First-principles data

| compound | symmetry | method | result | expt. |
|---|---|---|---|---|
| Ca$_{2}$ZnWO$_{6}$ | #14 | r2SCAN meta-GGA | enthalpy of formation -2.71 eV atom⁻¹ | - |
| HgInGa$_{3}$ | #107 | r2SCAN meta-GGA | volume 21.6 Å^3/atom | - |
| 2H-tungsten sulfide selenide | - | optB86b-vdW | volume 19.2 Å^3/atom | - |
| NbVS$_{4}$Br$_{4}$ | #5 | HSE06 hybrid DFT | calculated minimum direct band gap 2.26 eV | - |
| RbAgPb$_{3}$ | #107 | DFT (PBEsol) | logarithmically averaged phonon energy ħω_log 5.6 meV; clean-limit London penetration depth 59 nm; clean-limit coherence length 583 nm; Fermi-surface variation of the superconducting energy gap Δ 16 %; λ$_{ep}$⟨(ħω)²⟩ 32 meV² | - |
| LiMg2Ga2 | P4/mbm | r2SCAN meta-GGA | enthalpy of formation -0.16 eV atom⁻¹ | - |
| NbBeZnB$_{2}$ | #119 | r2SCAN meta-GGA | theoretical density 6.39 g/cm^3; cohesive energy of the solid 5.02 eV atom⁻¹; DOS(E$_{F}$) 0.322 per eV per atom | - |
| BaIrSb | #198 | r2SCAN meta-GGA | volume 29.3 Å^3/atom | - |
| NaCl-type caesium hydride | - | r2SCAN meta-GGA | enthalpy of formation -0.26 eV atom⁻¹ | formation enthalpy -0.2923 eV/atom (298 K, dissociation pressure) |
| YbGaH | #63 | r2SCAN meta-GGA | theoretical density 8.48 g/cm^3; energy above the lowest-energy combination of other phases 58 meV atom⁻¹; cohesive energy of the solid 3.03 eV atom⁻¹; DOS(E$_{F}$) 0.60 per eV per atom | - |
| In$_{2}$Bi | #74 | r2SCAN meta-GGA | volume 30.0 Å^3/atom | - |
| YIr$_{2}$BeSi | #107 | isotropic Eliashberg theory in PBEsol | superconducting T$_{c}$ within the isotropic approximation to Eliashberg theory 0.0 K | - |
| YZn12 | I4/mmm | r2SCAN meta-GGA | volume 15.1 Å^3/atom | volume 15.73 Å³/atom (diffraction) |
| Li$_{2}$MgCd | #225 | r²SCAN, from the optical spectrum | free-carrier plasma energy 7.42 eV | - |
| CsNaAu | #63 | r2SCAN meta-GGA | bandwidth of hyperbolic dispersion 0.08 eV; CIELAB chroma 25; CIELAB L* 50; CIELAB a* 20; CIELAB yellow-blue coordinate b* 15; smallest principal value of ħω_p 1.88 eV | - |
| CaP5 | P21/m | DFT (PBEsol) | theoretical density 2.81 g/cm^3; DOS(E$_{F}$) 0.22 per eV per atom | - |